Computed values

compound  symmetry  case  method  remark  result  measured
chalcopyrite CuGaSe2 (110) surface  I-42d  film thickness 5.9 Å  GGA-PBE  -  electron affinity 4.65 eV  CuGaSe2 (I-42d): electron affinity 4 eV
monoclinic Ge2BiSbTe5  Cm  -  GGA-PBEsol  doubtful: the gap is so narrow that the bands may be crossed or inverted  calculated band gap 0.06 eV  -
trigonal Ga2AlP2Sb (11-20) surface  P3m1  film thickness 8.0 Å  GGA-PBE  -  ionization potential 5.02 eV  -
tetragonal Al4PBi2Sb  I-42m  -  PET-MAD-S 1.6 (machine-learned potential)  -  volume 28.2 Å³/atom  -
orthorhombic PtSi (001) surface  -  film thickness 5.9 Å  GGA-PBEsol  -  surface energy 1.70 J/m2  -
rock salt PbTe  -  -  r2SCAN+rVV10  -  volume 34.2 Å³/atom  volume 33.36 Å³/atom (120 K, diffraction)
monoclinic BiSb3SeTe5  Cm  neutral Sb interstitial, 30-atom simulation cell, with respect to the elemental phases  PBE+D3(BJ)  -  formation energy 2.31 eV  -
monoclinic Hf4Ta3NbRe4  P2/m  -  SevenNet-0 (machine-learned potential)  -  bulk modulus 195 GPa  -
trigonal Hf2SSe2Te  P3m1  neutral S monovacancy, 24-site supercell  GGA-PBE  doubtful  density of states within about 0.4 eV of the Fermi level 0.379 states/eV per atom  -
monoclinic LaYC2I2  Cm  2D sheet, layer number N = 1  optB88-vdW  -  cleavage energy 0.27 J/m2  -
Sn2GeSi  P3m1  neutral Li interstitial, 36-atom cell, from the pure elements  GGA-PBE  -  formation energy -0.24 eV  -
tetragonal CoAl2  I4/mmm  -  r²SCAN  -  volume 12.5 Å³/atom  -